DFT results

| Formula | Symmetry | System | Functional | Remark | Result | experiment |
|---|---|---|---|---|---|---|
| Co2Cr | P6_3/mmc, No. 194 | - | DFT (r2SCAN) | - | average volume per atom 10.4 Å³/atom | - |
| SnInSb2 | R-3m, No. 166 | - | AM05 | - | average volume per atom 28.2 Å³/atom | - |
| MgBeGeTe4 | I-4, No. 82 | - | PET-MAD-S 1.6 (machine-learned potential) | without LO-TO splitting | highest optical phonon frequency at Γ 425 cm-1 | - |
| ZrHf4N4 | I4/m, No. 87 | - | SevenNet-l3i5 (machine-learned potential) | - | VRH shear modulus G 104.2 GPa; polycrystalline Young's modulus (Hill) 267.2 GPa; elastic stiffness c11 343.9 GPa; elastic stiffness c12 139.9 GPa; elastic stiffness c13 123.1 GPa; elastic stiffness c33 380.1 GPa | - |
| Mg3CuGa2Al3 | P-62m | - | hybrid DFT (HSE06) | - | average volume per atom 17.7 Å³/atom | - |
| LaGeTaO6 | P-31c | - | MACE-MPA-0 (machine-learned potential) | - | formation energy per atom -2.86 eV per atom | - |
| CuRhScSi2 | I-4m2, No. 119 | - | DFT (r2SCAN) | - | formation energy per atom -0.77 eV per atom | - |
| MnMo2S2Se4 | P3m1, No. 156 | - | r²SCAN+rVV10 | not the ground state; doubtful: two programs disagree under rVV10 | mean density of states in a window of roughly ±0.2 eV centred on EF 0.193 states/eV per atom; spin polarisation in the vicinity of the Fermi level 87.24 %; largest on-site spin moment 3.331 μ_B | - |
| InLu3Mg2 | P-3m1, No. 164 | - | MACE-MPA-0 (machine-learned potential) | - | elastic stiffness c44 22.47 GPa; largest normal-mode wavenumber at the simulation cell's Brillouin-zone center 203.7 cm-1; Poisson's ratio νH in the Hill approximation 0.289; polycrystalline longitudinal elastic wave velocity vl 3.406 km/s; vt (polycrystal) 1.855 km/s; Debye temperature derived from elastic moduli 209.2 K | - |
| ScRhCu4 | F-43m | - | HISS | - | calculated Eg 0.00 eV | - |
| α-PbO | P4/nmm, No. 129 | (110) in-plane biaxial strain of -1.5% | hybrid DFT (HSE06) | - | calculated direct band gap 3.244 eV | unstrained PbO (P4/nmm): smallest direct gap 2.84 eV (300 K, optical absorption) |
| W5Nb4 | P-3m1, No. 164 | - | hybrid DFT (HSE06) | doubtful | mean density of states in a window of roughly ±0.2 eV centred on EF 0.500 states/eV per atom | - |